Compound; Space group; System; Method; Result; observed
AlB2-type TiB2; P6/mmm; -; rev-vdW-DF2; "isotropic shear modulus 258 GPa; Young's modulus (isotropic average) 581 GPa; isotropic Poisson ratio ν 0.124; C11 653 GPa; C12 70.0 GPa; C13 110 GPa"; shear modulus = 263 GPa, Young's modulus = 560 GPa (hexagonal), Poisson's ratio = 0.11 (AlB2 type), C11 = 690 GPa (hexagonal, single crystal, 298 K), C12 = 48 GPa (single crystal, dynamic resonance), C13 = 95.25 GPa (single crystal, 300 K)
chalcopyrite ZnSnAs₂; -; geometry optimized at the r²SCAN+rVV10 level; CAM-B3LYP; calculated electronic band gap 2.85 eV; band gap = 0.7 eV (polycrystal, thermal gap from Arrhenius slope of high-temperature conductivity)